Crystal	Space group	System	Method	Result	lab value
RbLi4AlO4	C2221	-	HSE06	calculated smallest direct gap 6.41 eV	-
LiPaO3	R-3	-	r²SCAN	calculated smallest direct gap 3.69 eV	-
EuBeTaO5	C2/c	-	r²SCAN	calculated smallest direct gap 0.59 eV	-
Rb2Fe4Se3S3	Pm	-	HSE06	calculated smallest direct gap 2.37 eV; D_calc 3.65 g cm⁻³	-
antimony(III) oxide fluoride	Pca21	-	HSE06	calculated smallest direct gap 4.61 eV	-
SrIF	P4/nmm	-	HSE06	calculated smallest direct gap 5.53 eV	-
NaBiTeSe	P3m1	spin-restricted	r²SCAN+rVV10	calculated smallest direct gap 1.71 eV	-
TlCaI3	R3c	-	HSE06	calculated smallest direct gap 4.50 eV	-
KLaAlF7	P21/c	spin-restricted	r²SCANh	calculated smallest direct gap 8.88 eV; D_calc 4.09 g cm⁻³	-
vacancy-ordered double perovskite caesium hexachloroplatinate	Fm-3m	-	HSEsol	calculated smallest direct gap 3.51 eV; D_calc 4.15 g cm⁻³; energy above the lowest-energy combination of other phases -190 meV atom⁻¹	optical gap 2.16 eV (powder), density 4.197 g/cm³
Be3Al2C3	P63/mmc	-	r²SCAN	calculated smallest direct gap 2.11 eV	-
Ca2FeSbO6	R3	-	r²SCAN+U	calculated smallest direct gap 2.70 eV	-
Cs3Au3As2	Cmce	-	HSE06	calculated smallest direct gap 1.85 eV	-
ordered Na0.5Li0.5CuTe	P4/nmm	-	HSE06	calculated smallest direct gap 1.86 eV; D_calc 5.40 g cm⁻³; energy above the lowest-energy combination of other phases 9 meV atom⁻¹	-
potassium manganese trichloride	P63/mmc	-	r²SCAN+U+rVV10	calculated smallest direct gap 4.39 eV	-
lutetium orthoaluminate	Imma	-	HSE06	calculated smallest direct gap 6.29 eV	-